{"formula": "HfTaVSi6", "sg": "P2", "xc": "SCAN", "remark": "doubtful: it includes the strain energy of another functional's geometry", "E_form [eV atom⁻¹]": -0.41}
{"formula": "Li2FeS2O8", "sg": "P21/c", "xc": "DFT-r2SCAN", "maximum spin magnetic moment on a single atom [Bohr magnetons]": 3.680, "experiment": "ordered moment = 3.23 μB (for Fe, 1.85 K, neutron powder diffraction)"}
{"formula": "Hg3Al", "sg": "I4/mmm, tetragonal", "xc": "SevenNet-l3i5 (machine-learned potential)", "remark": "doubtful: it relaxed to a cell whose proportions differ from the given one's by over 8%", "average volume per atom [Å³ per atom]": 24.0}
{"formula": "Sn6SiO8", "sg": "P63mc, hexagonal", "case": "-0.5% uniaxial strain along [0001]", "xc": "DFT-PBE", "calculated band gap Eg [eV]": 1.90}
{"formula": "Ca2BVO6", "sg": "R3", "xc": "DFT-PBEsol", "density [g cm⁻³]": 3.475, "mean nearest-neighbour (NN) spacing [Å]": 1.690, "length of lattice vector a [Å]": 5.111, "c lattice constant [Å]": 15.08, "average Ca-site bond length (6 nearest neighbors) [Å]": 2.336}
{"formula": "hexagonal GaS", "case": "+1.5% biaxial strain in the (0001) plane", "xc": "PBE+D3", "energy relative to the unstrained structure [meV/atom]": 3.586, "average of the two in-plane principal stresses (tension taken as positive) [GPa]": 1.836}
{"formula": "NbMoS4", "case": "2D sheet, +3% uniaxial strain in its plane, at right angles to a shortest lattice vector, other dimensions held", "xc": "PET-OMAD-S (machine-learned potential)", "energy relative to the unstrained structure [meV/atom]": 7.722, "2D uniaxial stress σ (positive in tension) [N/m]": 2.713}
{"formula": "RuCo3NiSi10", "sg": "Cm, monoclinic", "case": "at 8 GPa", "xc": "DFT-r2SCAN", "remark": "doubtful: the cells may differ in a second way, such as a distortion that only some of them made, so their differences needn't come from the stated change", "N(E) within ~0.4 eV of EF [states/eV per atom]": 0.254}
{"formula": "Y2F3Cl3", "sg": "P-6m2, hexagonal", "xc": "DFT-HSE06", "calculated band gap Eg [eV]": 5.70}
{"formula": "Ga3P2As", "sg": "Cc, monoclinic", "xc": "DFT-r2SCAN", "remark": "doubtful: it includes the strain energy of another functional's geometry", "energy relative to the Cm ordering [meV/atom]": -2.060}
{"formula": "TiBiFe2O6", "sg": "R3", "xc": "PBE+U", "remark": "not the ground state", "total magnetic moment per atom [μ_B/atom]": 0.90}
{"formula": "MoSi2-type AlAu2", "case": "on the lattice of MnAu2", "xc": "PET-OMat-S (machine-learned potential)", "minimum optical phonon frequency ω_min at the Γ point (imaginary modes negative) [1/cm]": 76.90}
{"formula": "ZrTaCSi", "sg": "R3m, rhombohedral", "xc": "DFT (LDA)", "N(E) within ~0.2 eV of EF [states/eV per atom]": 0.648, "mean carrier speed at the Fermi energy [10⁵ m/s]": 4.003}
{"formula": "TiIn3O6", "sg": "R3, rhombohedral", "case": "+2.4% uniaxial strain along [11-20]", "xc": "SevenNet-l3i5 (machine-learned potential)", "energy relative to the unstrained structure [meV/atom]": 3.168, "σ_uniaxial (tensile > 0) [GPa]": 3.366}
{"formula": "AgCuSn2", "sg": "Pmm2, orthorhombic", "xc": "DFT-PBE", "N(E) within ~0.2 eV of EF [states/eV per atom]": 0.370, "mean carrier speed at the Fermi energy [10⁵ m/s]": 9.278}
{"formula": "WC-type NbN", "xc": "SevenNet-l3i5 (machine-learned potential)", "remark": "without LO-TO splitting", "ω_max(Γ) [1/cm]": 540}
{"formula": "CuPt-ordered InGaSb2", "case": "+1.2% biaxial strain in the (0001) plane", "xc": "TPSS", "energy relative to the unstrained structure [meV/atom]": 2.280, "average of the two in-plane principal stresses (tension taken as positive) [GPa]": 0.999}
{"formula": "Ge3Si3N8", "sg": "R-3m, rhombohedral", "case": "+2.4% uniaxial strain along [0001]", "xc": "DFT-PBEsol", "average transverse strain [%]": -0.250}
{"formula": "Al5NP4", "sg": "Imm2, orthorhombic", "xc": "PBE+D3(BJ)", "average electron effective mass [m0]": 0.45}
{"formula": "GeSe", "case": "2D sheet, +2.25% biaxial strain in its plane", "xc": "DFT-PBE", "remark": "without LO-TO splitting", "ω_max(Γ) [1/cm]": 230}
{"formula": "ilmenite-type MnNiO3", "sg": "R-3", "case": "+1.6% biaxial strain in the (0001) plane", "xc": "PBE+rVV10L+U", "maximum spin magnetic moment on a single atom [Bohr magnetons]": 3.034, "experiment": "unstrained MnNiO3 (R-3): ordered moment = 2.2 μB (for Mn, neutron diffraction)"}
{"formula": "BN", "sg": "P-6m2, hexagonal", "case": "+2% biaxial strain in the (0001) plane", "xc": "GFN1-xTB (tight binding)", "energy relative to the unstrained structure [meV/atom]": 23.42, "average of the two in-plane principal stresses (tension taken as positive) [GPa]": 19.39}
{"formula": "CaSO4", "sg": "F-43m, cubic", "case": "-1% uniaxial strain along [111]", "xc": "RPBE", "minimum optical phonon frequency ω_min at the Γ point (imaginary modes negative) [1/cm]": -42.64, "average ε∞": 1.827, "isotropically averaged refractive index n(λ → ∞)": 1.351, "optical birefringence (extraordinary minus ordinary)": -0.002, "experiment": "unstrained CaSO4 (anhydrite, Cmcm): electronic permittivity = 2.5 (polycrystal, optical frequencies), size of the birefringence = 0.044 (at 589 nm); unstrained CaSO4 (anhydrite, orthorhombic): refractive index = 1.576 (at 589 nm)"}
{"formula": "Ba3SnTi2O9", "sg": "P4/mmm, tetragonal", "case": "at 16 GPa", "xc": "PET-OMat-S (machine-learned potential)", "average volume per atom [Å³ per atom]": 12.5}
{"formula": "Bi2RuFeO6", "sg": "Cm, monoclinic", "xc": "DFT-PBE", "total magnetic moment per atom [μ_B/atom]": 0.58}
{"formula": "Ca2ScAsO6", "sg": "I4/m, tetragonal", "xc": "DFT-PBEsol", "average electron effective mass [m0]": 0.59}
{"formula": "BiSbSe3", "sg": "R3m", "xc": "DFT-HSE06", "calculated minimum direct energy gap [eV]": 0.507}
{"formula": "MnFePt6", "sg": "P4/mmm, tetragonal", "case": "+0.5% uniaxial strain along [110]", "xc": "DFT-r2SCAN", "length of lattice vector a [Å]": 3.905, "c lattice constant [Å]": 7.810, "density [g cm⁻³]": 17.87, "mean nearest-neighbour (NN) spacing [Å]": 2.743, "minimum first-shell distance around Pt [Å]": 2.740, "longest Pt bond length in the first coordination shell [Å]": 2.783}
{"formula": "ScAlBi2", "sg": "R-3m", "xc": "DFT-PBE", "minimum optical phonon frequency ω_min at the Γ point (imaginary modes negative) [1/cm]": 63.15}
{"formula": "Cs2Tl2Br3Cl3", "sg": "Fmm2, orthorhombic", "case": "+0.8% uniaxial strain along [010]", "xc": "r2SCAN0", "calculated minimum direct energy gap [eV]": 2.883}
{"formula": "In6P5As", "sg": "C222, orthorhombic", "case": "-1.6% biaxial strain in the (001) plane", "xc": "DFT-PBE", "length of lattice vector a [Å]": 5.900, "b [Å]": 17.70, "c lattice constant [Å]": 6.097, "density [g cm⁻³]": 4.793, "mean nearest-neighbour (NN) spacing [Å]": 2.576, "minimum first-shell distance around In [Å]": 2.569}
{"formula": "ScGa", "sg": "Pm-3m, cubic", "xc": "CHGNet 0.3.0 (machine-learned potential)", "c11 [GPa]": 68.90, "c12 [GPa]": 70.09, "c44 [GPa]": 9.52}